With r²SCAN, we obtain for tetragonal NiAuSn (I4/mmm) (under uniaxial strain of -0.75% in the [100] direction) a cell length c of 12.58 Å, a calculated density of 12.03 g/cc, an average nearest-neighbor distance of 2.673 Å, a minimum first-shell distance around Ni of 2.653 Å, a largest Ni–ligand distance in the first coordination shell of 2.866 Å and an average strain perpendicular to the loading direction of 0.258 %.

With r²SCAN, we obtain for rhombohedral Al3B2P4Sb (R3m) (remark: doubtful: two programs disagree under PBEsol) a cell length c of 46.79 Å.

With r²SCAN, we obtain for rhombohedral AgAl4 (R-3m) (under uniaxial strain of -1% in the [11-20] direction) a cell length c of 34.12 Å, a calculated density of 4.440 g/cc, an average nearest-neighbor distance of 2.807 Å, a minimum first-shell distance around Ag of 2.814 Å, a largest Ag–ligand distance in the first coordination shell of 2.872 Å and an average strain perpendicular to the loading direction of 0.342 %.

Calculations on tetragonal TiAu4 (I4/m) ((110) in-plane biaxial strain of +2.4%) with r²SCAN yield a cell length c of 4.067 Å, a calculated density of 16.06 g/cc, an average nearest-neighbor distance of 2.826 Å, a minimum first-shell distance around Au of 2.816 Å, a largest Au–ligand distance in the first coordination shell of 3.126 Å and an out-of-plane strain normal to (110) of -2.780 %. In the lab, unstrained TiAu4 (NiMo4 type, I4/m) shows c = 4.002 Å.

With r²SCAN, we obtain for rhombohedral lanthanum gallate (R-3c) (under uniaxial strain of +2.4% in the [1-100] direction) a cell length c of 13.29 Å, a calculated density of 7.157 g/cc, an average nearest-neighbor distance of 2.066 Å, a minimum first-shell distance around La of 2.432 Å, a largest La–ligand distance in the first coordination shell of 2.439 Å and an average strain perpendicular to the loading direction of -0.680 %. Measurements on unstrained LaGaO3 (R-3c) find a = 5.543, c = 13.433 Å (diffraction). Measurements on unstrained LaGaO3 (perovskite, Pnma) find a density of 7.208 g/cm³ (from unit-cell volume).

With HSE, we obtain for rhombohedral B5PAsSb3 (R3m) ((10-10) in-plane biaxial strain of +1.5%) a cell length c of 44.09 Å, a calculated density of 5.408 g/cc, an average nearest-neighbor distance of 2.118 Å, a minimum first-shell distance around B of 1.957 Å, a largest B–ligand distance in the first coordination shell of 2.310 Å and an out-of-plane strain normal to (10-10) of -0.481 %.

With HSE, we obtain for rhombohedral Cd2Zn3S2Se3 (R3m) ((11-20) in-plane biaxial strain of -2%) a cell length c of 49.27 Å, a calculated density of 5.096 g/cc, an average nearest-neighbor distance of 2.430 Å, a minimum first-shell distance around Cd of 2.505 Å, a largest Cd–ligand distance in the first coordination shell of 2.611 Å and an out-of-plane strain normal to (11-20) of 1.812 %.

With r²SCAN, we obtain for TiNb2Mn3 (P4/mmm) (+1% uniaxial strain along [100]) a cell length c of 9.040 Å, a calculated density of 7.915 g/cc, an average nearest-neighbor distance of 2.619 Å, a minimum first-shell distance around Mn of 2.612 Å, a largest Mn–ligand distance in the first coordination shell of 2.645 Å and an average strain perpendicular to the loading direction of -0.203 %.

With GGA-PBEsol, we obtain for AuAg (C2/m) a cell length c of 4.124 Å, an average nearest-neighbor distance of 2.852 Å and an average bond length from Ag to its 12 closest atoms of 2.874 Å.

With HSE, we obtain for tetragonal B2PAs (P-4m2) ((100) in-plane biaxial strain of +1.5%) a cell length c of 4.720 Å, a calculated density of 4.112 g/cc, an average nearest-neighbor distance of 2.009 Å, a minimum first-shell distance around As of 2.056 Å, a largest As–ligand distance in the first coordination shell of 2.072 Å and an out-of-plane strain normal to (100) of -0.349 %.

Calculations on tetragonal lithium fluoride (I4/mmm) with r2SCAN+rVV10 (remark: doubtful: two programs disagree under rVV10) yield a cell length c of 10.89 Å.

With HSE, we obtain for rhombohedral BiGaF6 (R-3) ((11-20) in-plane biaxial strain of -1%) a cell length c of 14.24 Å, a calculated density of 5.055 g/cc, an average nearest-neighbor distance of 1.940 Å, a minimum first-shell distance around Bi of 2.262 Å, a largest Bi–ligand distance in the first coordination shell of 2.267 Å and an out-of-plane strain normal to (11-20) of -0.175 %.

With r²SCAN, we obtain for MgGeN2 (R3m) (+3% biaxial strain in the (10-10) plane) a cell length c of 16.64 Å, a calculated density of 4.174 g/cc, an average nearest-neighbor distance of 1.882 Å, a minimum first-shell distance around Ge of 1.772 Å, a largest Ge–ligand distance in the first coordination shell of 1.772 Å and an out-of-plane strain normal to (10-10) of -1.775 %. In experiments on unstrained MgGeN2 (Pna21), the density is 4.41 g/cm³ (X-ray density, X-ray powder diffraction).

Calculations on alpha-cristobalite GeO2 (P41212) (+1.5% uniaxial strain along [100]) with r²SCAN yield a cell length c of 7.090 Å, a calculated density of 3.890 g/cc, an average nearest-neighbor distance of 1.744 Å, a minimum first-shell distance around O of 1.743 Å, a largest O–ligand distance in the first coordination shell of 1.746 Å and an average strain perpendicular to the loading direction of -0.175 %. When unstrained GeO2 (phase not stated) is measured, the density is 4.228 g/cm³ (298 K). When unstrained GeO2 (α-cristobalite type, P41212) is measured, a = 4.99, c = 7.06 Å.

With r²SCAN, we obtain for NaInZrF6 (P312) (remark: doubtful: two programs disagree under PBEsol) a cell length c of 5.565 Å.

With r²SCAN, we obtain for tetragonal MgY2ScO (P4/mmm) (remark: doubtful) a cell length c of 4.424 Å.

With r²SCAN, we obtain for rhombohedral IGZO (R3m) ((10-10) in-plane biaxial strain of -0.5%) a cell length c of 25.68 Å, a calculated density of 6.381 g/cc, an average nearest-neighbor distance of 1.981 Å, a minimum first-shell distance around In of 2.185 Å, a largest In–ligand distance in the first coordination shell of 2.201 Å and an out-of-plane strain normal to (10-10) of 0.540 %. In experiments on InGaZnO4 (R-3m), the density is 6.1 g/cm³ (single crystal, epitaxial film, X-ray reflectivity).

With GGA-PBEsol, we obtain for rhombohedral MgZn4S3Se2 (R3m) (under uniaxial strain of +2.4% in the [1-100] direction) a cell length c of 47.73 Å, a calculated density of 4.208 g/cc, an average nearest-neighbor distance of 2.371 Å, a minimum first-shell distance around Mg of 2.417 Å, a largest Mg–ligand distance in the first coordination shell of 2.454 Å and an average strain perpendicular to the loading direction of -0.714 %.

Calculations on rhombohedral diphosphorus trioxide (R3m) with HSE06+D3 (remark: doubtful: two programs disagree under rev-vdW-DF2) yield a cell length c of 12.38 Å.

Calculations on rhombohedral SrCaBr2 (R-3m) (under uniaxial strain of -3% in the [1-100] direction) with r²SCAN yield a cell length c of 29.60 Å, a calculated density of 3.001 g/cc, an average nearest-neighbor distance of 3.076 Å, a minimum first-shell distance around Br of 3.038 Å, a largest Br–ligand distance in the first coordination shell of 3.193 Å and an average strain perpendicular to the loading direction of 0.791 %.

With r²SCAN, we obtain for GeSi7 (P3m1) (-0.5% biaxial strain in the (10-10) plane) a cell length c of 12.66 Å, a calculated density of 2.762 g/cc, an average nearest-neighbor distance of 2.354 Å, a minimum first-shell distance around Ge of 2.368 Å, a largest Ge–ligand distance in the first coordination shell of 2.402 Å and an out-of-plane strain normal to (10-10) of 0.217 %.

With r²SCAN, we obtain for hexagonal niobium monosulfide (P-6m2) ((10-10) in-plane biaxial strain of +1%) a cell length c of 3.347 Å, a calculated density of 6.559 g/cc, an average nearest-neighbor distance of 2.532 Å, a minimum first-shell distance around S of 2.532 Å, a largest S–ligand distance in the first coordination shell of 2.541 Å and an out-of-plane strain normal to (10-10) of -0.787 %. Measurements on unstrained NbS (WC type, P-6m2) find a = 3.32, c = 3.23 Å (S-poor, in equilibrium with Nb, X-ray powder diffraction).

Calculations on trigonal nickel disulfide (P-3m1) with r2SCAN+rVV10 (remark: doubtful) yield a cell length c of 4.874 Å.

With r²SCAN, we obtain for Y2BiO2 (I4/mmm) (+3% uniaxial strain along [100]) a cell length c of 13.44 Å, an average nearest-neighbor distance of 2.481 Å and a largest Y–ligand distance in the first coordination shell of 2.254 Å. When unstrained Y2BiO2 (ThCr2Si2 type, I4/mmm) is measured, a = 3.873, c = 13.186 Å (polycrystal, reduced with Y, 75 mol% purity, powder XRD Rietveld).